Calculated properties

Q: What does r²SCAN+rVV10 give for NbLiO3 in C2/m (uniaxial [010] strain of +1%, laterally clamped) (remark: doubtful)?
A: The hole effective mass (harmonic mean over directions) is 1.487 m_e.

Q: What does DFT (r2SCAN) give for PtLi2C2 in P-3m1 (under uniaxial strain of +0.5% in the [11-20] direction)?
A: The c lattice constant is 5.187 Å, the volumetric mass density is 5.839 g/cm³, the ⟨d_NN⟩ is 1.803 Å, the shortest C–neighbor distance in the first coordination shell is 1.261 Å, the maximum first-shell bond length around carbon is 1.261 Å and the mean lateral strain ε_lat is -0.321 %.

As measured, GaAlO3 (alloy, R-3c) has a band gap of 6.45 eV (film, XPS energy-loss onset).
Task: estimate the HSE06@PBE result for GaAlO3 in Cm (-3% biaxial strain in the (010) plane).
Answer: theoretical E_gap 5.13 eV

As measured, Ni5Gd (P6/mmm) has a volume of 13.79 Å³/atom (diffraction).
Q: What does DFT (PBEsol) give for Ni5Gd in P6/mmm?
A: The V/N is 13.1 A^3/atom.

Task: estimate the PET-OMat-S (machine-learned potential) result for a sheet of YLuCl6 (+0.75% biaxial strain in its plane).
Answer: lowest ω_opt(Γ) (< 0 if imaginary) 55.40 cm-1

Q: What does DFT (PBEsol) give for Zn3HgS4 in P-4m2 (under biaxial strain of +1.2% in the (001) plane)?
A: The out-of-plane strain ε_⊥ for the (001) orientation is -1.538 %.

Measurements on BaSrTi2O6 (alloy, Pm-3m) find a smallest direct gap of 3.96 eV (film, optical transmittance).
Q: What does DFT (PBE) give for BaSrTi2O6 in Cm (+2% biaxial strain in the (001) plane, other dimensions held)?
A: The theoretical minimum direct band gap is 2.562 eV.

Task: estimate the DFT (r2SCAN) result for AlGaP2 in P3m1 (under uniaxial strain of -2% in the [11-20] direction).
Answer: elastic strain energy 3.788 meV per atom and uniaxial stress (tension positive) -2.997 GPa

Q: What does DFT (PBEsol) give for AuAlTeSe in P4/nmm?
A: The V/N is 22.5 A^3/atom.

Task: estimate the revPBE+D3 result for rutile GeO2 (under biaxial strain of -1% in the (001) plane).
Answer: elastic strain energy 1.998 meV per atom and ⟨σ_∥⟩ (tension positive) -3.365 GPa

Task: estimate the revPBE+D3(BJ) result for InBiSe2 in R-3m.
Answer: V/N 27.3 A^3/atom

Task: estimate the DFT (PBEsol) result for PdHfTe2S2 in P2/m.
Answer: formation energy from the elements -0.63 eV atom⁻¹

Q: What does DFT (PBE) give for Si3Ge in P-4m2?
A: The theoretical minimum direct band gap is 0.675 eV.

Q: What does SevenNet-l3i5 (machine-learned potential) give for CSiO4 in Cmmm?
A: The formation energy from the elements is -1.22 eV atom⁻¹.

As measured, Rh (Fm-3m) at ambient pressure has a volume of 13.75 Å³/atom (diffraction).
Task: estimate the DFT (r2SCAN) result for Rh in Fm-3m (at 5 GPa).
Answer: V/N 13.7 A^3/atom

Task: estimate the vdW-DF-cx result for AlIn4P5 in R3m (under uniaxial strain of +2% in the [0001] direction).
Answer: hole effective mass (harmonic mean over directions) 0.181 m_e

Task: estimate the hybrid DFT (HSE06) result for InBN2 in P3m1.
Answer: theoretical E_gap 0.87 eV

Task: estimate the DFT (PBEsol) result for MoCrN2 in Cm (under biaxial strain of -1.2% in the (100) plane).
Answer: V/N 8.8 A^3/atom

Q: What does DFT (PBE) give for In3Mg in P4/mmm (relaxed from Cmmm)?
A: The volumetric mass density is 5.968 g/cm³, the ⟨d_NN⟩ is 3.231 Å, the unit-cell edge length a is 3.357 Å, the c lattice constant is 9.107 Å and the closest interatomic contact involving indium is 3.189 Å.

Q: What does HSE03 give for Al5InN5P in P3m1?
A: The theoretical E_gap is 0.00 eV.

Q: What does DFT-LDA give for a sheet of Bi2Te3 (+0.75% biaxial strain in its plane)?
A: The ionization potential is 5.64 eV.

Task: estimate the MACE-MPA-0 (machine-learned potential) result for Sn3Ge4Si3 in Cm (-3% biaxial strain in the (001) plane, other dimensions held).
Answer: elastic strain energy 20.47 meV per atom and ⟨σ_∥⟩ (tension positive) -4.632 GPa

Task: estimate the DFT (PBEsol) result for AlInN2 in P-6m2.
Answer: V/N 12.6 A^3/atom

Q: What does PBEsol+SOC give for SiNb2N3 in P-3m1?
A: The theoretical E_gap is 0.00 eV.

Task: estimate the DFT (PBE) result for Sb2TiFeO6 in Pmm2 (remark: not the ground state).
Answer: formation energy from the elements -1.68 eV atom⁻¹

Q: What does RPBE give for rock-salt InN in Fm-3m (-0.75% biaxial strain in the (001) plane)?
A: The lowest ω_opt(Γ) (< 0 if imaginary) is 200.5 cm-1.

Task: estimate the DFT (r2SCAN) result for NbHfN2 in P-3m1 (remark: doubtful).
Answer: density of electronic states g(E) within roughly 0.2 eV on either side of the Fermi level 0.224 states/eV per atom

Measurements on YH2 (Fm-3m) find a volume of 12.02 Å³/atom (diffraction).
Task: estimate the DFT (r2SCAN) result for delta-YH2 in Fm-3m.
Answer: V/N 11.7 A^3/atom

Q: What does hybrid DFT (HSE06) give for Ge2Si in Imm2 (at 8 GPa)?
A: The theoretical E_gap is 0.97 eV.

Measurements on Ta2O5 (phase not stated) find a band gap of 3.9 eV.
Q: What does PBE0@PBE give for Ta2O5 in Pmmn?
A: The theoretical E_gap is 4.76 eV.

Q: What does DFT (PBEsol) give for a sheet of GeS (+1.5% biaxial strain in its plane)?
A: The lowest ω_opt(Γ) (< 0 if imaginary) is 83.87 cm-1.

Task: estimate the DFT (PBE) result for HfCoO3 in R-3 (remark: without LO-TO splitting).
Answer: highest Γ-point phonon frequency 632 cm-1